| compound | symmetry | system | experimental value | functional | calculated minimum vertical band gap [eV] |
|---|---|---|---|---|---|
| (11-20)-oriented ordered Mg0.5Cd0.5Se surface | R-3m | 7.9 Å thick film | - | PBE | 0.596 |
| layered hexagonal aluminium nitride | - | - | AlN (F-43m): smallest direct gap = 5.93 eV (film, spectroscopic ellipsometry) | PBE | 3.235 |
| indium gallium magnesium oxide (InGaMgO4) | R3m | (11-20) slab, 5.0 Å thick film | - | PBE0 | 3.862 |
| baddeleyite (zirconium(IV) oxide) | - | (010) slab, 5.2 Å thick film | bulk ZrO2 (monoclinic, P21/c): smallest direct gap = 5.3 eV (electron energy loss spectroscopy) | HSE06@PBE | 3.668 |